Calculated properties

SiC [Pmma, No. 51] by non-SCC DFTB (tight binding) => cell volume per atom 11.2 Å³ per atom [experimental value: SiC (R3m): volume 10.36 Å³/atom (diffraction)]
Heusler Ni2MnSn by optB88-vdW => electronic DOS in a window of about ±0.4 eV centered on the Fermi energy 0.657 states/eV per atom, spin polarisation near the Fermi level -26.24 %, maximum local spin moment 3.387 μ_B
CsI3 [Pnma], (001) surface, 15.7 Å film by HSE06@PBE => calculated minimum direct energy gap 2.798 eV [experimental value: bulk CsI3 (Pnma): band gap 1.79 eV (single crystal)]
(001) PtPd2 surface [I4/mmm, No. 139], film 17.8 angstroms in thickness by DFT (PBE) => electronic DOS in a window of about ±0.2 eV centered on the Fermi energy 2.133 states/eV per atom
Hf2TaNbWC5 [Cm, No. 8] by PET-OMat-S (machine-learned potential) => bulk elastic modulus 280 GPa
Cr3Si [Pm-3n, No. 223] by DFT (PBE) => electronic DOS in a window of about ±0.4 eV centered on the Fermi energy 0.678 states/eV per atom
InAlN2 [P3m1, No. 156], neutral Al vacancy (V(Al)) (site 1 of 3), supercell size: 36 atoms, reference: pure elements by DFT (PBE) (remark: doubtful: it includes the strain energy of another functional's geometry) => formation enthalpy 7.62 eV
NbW2MoS8 [Pmm2, No. 25], neutral W vacancy (V(W)) (site 2 of 2), supercell size: 24 atoms, reference: pure elements by DFT-LDA (remark: doubtful: it includes the strain energy of another functional's geometry) => formation enthalpy 6.69 eV
Ta2WCN2 [Amm2, No. 38] by PET-OMAD-S (machine-learned potential) => lowest ω_opt(Γ) (< 0 if imaginary) 157.9 cm-1
MgZnO2 [P3m1], P substituting for O (next to 3 Mg and 1 Zn), 1 in 18 by WC (remark: doubtful: it includes the strain energy of another functional's geometry) => ΔE_sub 7.32 eV
HfTaN2 [P-6m2] by vdW-DF2 => electronic DOS in a window of about ±0.2 eV centered on the Fermi energy 0.336 states/eV per atom, average v_F 4.687 10⁵ m/s
In2S3 [R-3c, No. 167] by DFT (PBE) => lattice constant a 6.666 Å, length of lattice vector c 17.89 Å, density ρ 4.715 g/cm^3, nearest-neighbor distance averaged over all atoms 2.594 Å, shortest interatomic distance d_min 2.594 Å [experimental value: a = 6.561, c = 17.57 Å (diffraction); In2S3 (β, I41/amd): density 4.61 g/cm³]
LaIrP [I4_1md, No. 109] by DFT (PBE) => electronic DOS in a window of about ±0.2 eV centered on the Fermi energy 0.584 states/eV per atom
SnO [Pmn2_1, No. 31], 2D form, 2L by HSE06+D3(BJ)-ATM => EA 2.88 eV [experimental value: SnO (P4/nmm): electron affinity 3.8 eV (printed film about 4 nm thick, UPS)]
CaAl2Si2, (11-20) film, about 8 Å thick, with Sr for the outermost Ca by DFT (PBEsol) => ionization potential 3.46 eV
TiCu6Ni [Pmm2, No. 25] by DFT (PBEsol) => electronic DOS in a window of about ±0.4 eV centered on the Fermi energy 0.688 states/eV per atom
Ti2CN [R-3m], Mo substituting for Ti, 25% Mo by DFT (PBEsol) => electronic DOS in a window of about ±0.4 eV centered on the Fermi energy 0.357 states/eV per atom
(010) LiAgTa2Te6 surface [C2/m, No. 12], film 7.3 angstroms in thickness by DFT (PBE) => EA 4.43 eV
Y2PCl3 [P4/mmm, No. 123], S at the P position (S(P)), 1 in every 4 substituted by DFT (PBEsol) => ΔE_sub -2.20 eV
NiAl2 [I4/mmm, No. 139] by DFT (PBEsol) => electronic DOS in a window of about ±0.4 eV centered on the Fermi energy 0.276 states/eV per atom
(010) TiPtSi2 surface [Pmn2_1, No. 31], film 16.4 angstroms in thickness by DFT (PBE) (remark: doubtful: it includes the strain energy of another functional's geometry) => E_surf 1.59 J/m^2
SnSi2 [P3m1, No. 156] by LAK => calculated largest gap near E_F 0.638 eV, calculated highest occupied to lowest unoccupied eigenvalue gap 0.638 eV
Si4GeSn3 [P2, No. 3], neutral Ge vacancy (V(Ge)), supercell size: 32 atoms, reference: pure elements by DFT (PBEsol) (remark: doubtful: it includes the strain energy of another functional's geometry) => formation enthalpy 1.56 eV
Ga3Al2Sb5 [Cm], neutral Sb vacancy (site 3 of 5), 30-atom cell, from the pure elements by DFT (PBE) => formation enthalpy 2.73 eV